First-principles data

r²SCAN predicts that LaP5 (P21/m) has a net magnetization of 0.00 Bohr magnetons per atom.
r²SCAN+rVV10 predicts that WPbO4 (P2/c) has a mean atomic volume of 14.8 Å3/atom. In experiments on WPbO4 (I41/a), the volume is 14.81 Å³/atom (290 K, diffraction).
r²SCAN predicts that ReTaC2 (P-6m2) has a Fermi velocity v_F of 3.81 10⁵ m/s.
r²SCAN+rVV10 gives TbOBr (R-3m) (remark: 4f moments left out) a net magnetization of 0.00 Bohr magnetons per atom.
PBEsol, quasi-harmonic to first order predicts that Hf3B2N2 (R-3m) has an average linear thermal expansion coefficient at 300 K (PBEsol) of 5.9 ×10⁻⁶ K⁻¹, an average α_L (PBEsol, 300–1000 K) of 7.3 ×10⁻⁶ K⁻¹ and a Grüneisen γ (PBEsol, 300 K) of 1.66.
r²SCAN gives BaTeF6 (Fdd2) a net magnetization of 0.00 Bohr magnetons per atom.
r²SCAN predicts that Pb2GeS4 (P21/c) has a high-frequency dielectric constant of 7.54.
r²SCAN+rVV10 predicts that BeAl2Te4 (I-4) has a static relative permittivity of 9.2.
r²SCAN gives AlB2-type AgB2 a density of 6.73 g/cc, a decomposition energy (negative if stable) of 519 meV per atom, an energy of cohesion of 4.56 eV/atom and an electronic density of states at the Fermi level N(E_F) of 0.27 per eV per atom.
HSE06 predicts that TlIrCl6 (R-3m) has a calculated band-gap energy of 1.43 eV.
r²SCAN gives RhLaGe2 (Cmcm) an E_f of -0.93 eV/atom.
r²SCAN, of the electrons alone, at long wavelengths predicts that Cd(HCO2)2 (Pnnm) has an index of refraction of 1.630 and a birefringence of 0.266.